trigonal MnLaSbO6 in P312, No. 149, -3% biaxial strain in the (10-10) plane, other dimensions held | optB86b-vdW+U | magnetization M 0.3 μB/atom
cubic RhCo3 in Pm-3m, No. 221, on the lattice of Ir3Rh | PBEsol | magnetization M 1.7 μB/atom
triclinic CuC2N2S2 in P-1, No. 2 | Hartree-Fock | magnetization M 0.0 μB/atom
Mn2CoGa in F-43m | PBEsol+SOC | magnetization M 1.8 μB/atom; vs expt.: saturation moment per atom = 0.505 μB (polycrystal, SQUID magnetometry at 5 K in 5 T)
AgCoP in F-43m | PBEsol | magnetization M 0.1 μB/atom
orthorhombic CoLi3O4 in Cmmm, No. 65, on the lattice of Li3IrO4 | HISS | magnetization M 0.2 μB/atom
hexagonal NiCN2 in P-6m2, No. 187, at 8 GPa | LDA+U | magnetization M 0.0 μB/atom
tetragonal SnAg2CoTe4 in I-42m, No. 121 | HSE06 (remark: not the ground state) | magnetization M 0.4 μB/atom
tetragonal Zn3MnTe4 in P-42m, No. 111, +1.6% biaxial strain in the (110) plane, other dimensions held | revM11 | magnetization M 0.0 μB/atom
triclinic AgTiF6 in P-1, No. 2 | BLYP | magnetization M 0.1 μB/atom
Heusler AlCo2Ti, +3.6% biaxial strain in the (001) plane | TASK (remark: doubtful) | magnetization M 0.3 μB/atom; vs expt.: unstrained AlCo2Ti (Fm-3m): saturation moment per atom = 0.185 μB
trigonal Mn2SiMoC4 in P3m1, No. 156 | LDA | magnetization M 0.6 μB/atom
cubic AlNiRuMn in F-43m, No. 216, +2.25% uniaxial strain along [001] | r²SCAN+SOC | magnetization M 1.0 μB/atom
cubic Co3Si in Pm-3m, No. 221, +1.5% biaxial strain in the (111) plane | r2SCAN (remark: doubtful: the run may have ended in a false, metastable or unconverged electronic or spin state) | magnetization M 1.1 μB/atom
cubic AlCoPtZr in F-43m, No. 216 | PBEsol (remark: not the ground state) | magnetization M 0.4 μB/atom
cubic GaFeMn2, -3% biaxial strain in the (001) plane, other dimensions held | HSE12 | magnetization M 2.9 μB/atom; vs expt.: unstrained GaFeMn2 (tetragonal Heusler (D0_22-type), I4/mmm): saturation moment per atom = 0.1775 μB (5 K, magnetometry)
cubic MnIrZrMg in F-43m, No. 216 | MS2 | magnetization M 1.0 μB/atom
VPd3 in Pm-3m, +2.4% biaxial strain in the (111) plane, other dimensions held | HSE06 (remark: not the ground state) | magnetization M 0.5 μB/atom
wolframite-type MoNiO4 in P2/c, No. 13, -2% biaxial strain in the (010) plane | optB88-vdW (remark: not the ground state) | magnetization M 0.3 μB/atom
hexagonal NiPtCo4 in P6/mmm, No. 191 | PBEsol | magnetization M 1.3 μB/atom
hexagonal NdHI2 in P63/mmc, No. 194, +1.5% shear strain between [11-20] and [0001] | r²SCANh | magnetization M 0.8 μB/atom
IrNi5 in Cmmm, -0.75% biaxial strain in the (010) plane | PBEsol | magnetization M 0.5 μB/atom
triclinic RuLaBa2O6 in P-1, No. 2, +0.5% biaxial strain in the (100) plane | r²SCAN+rVV10 (remark: not the ground state) | magnetization M 0.3 μB/atom
rhombohedral ordered MnS0.2Se0.6Te0.2 in R3m, No. 160 | LDA (remark: not the ground state) | magnetization M 2.5 μB/atom